First-principles data

PBEsol gives orthorhombic Mn2SeTe [C222] (-2% strain applied along the [001] axis) a largest local spin magnetic moment μ_spin of 3.854 μB, a strain-induced change in total energy of 0.606 meV atom⁻¹ and a longitudinal stress in uniaxial tension (+) or compression (−) of -0.368 GPa.
PBE gives orthorhombic Sr-Co-In compound SrCoIn4 [Pmma] a largest local spin magnetic moment μ_spin of 0.000 μB.
PBE predicts that pyrophanite (MnTiO3) has a largest local spin magnetic moment μ_spin of 4.306 μB. As measured, MnTiO3 (R-3) has an ordered moment of 4.55 μB (for Mn, at 4.2 K, by neutron diffraction).
PBE+U gives orthorhombic Mn2Sb2Sn4O13 [Imm2] a largest local spin magnetic moment μ_spin of 3.280 μB.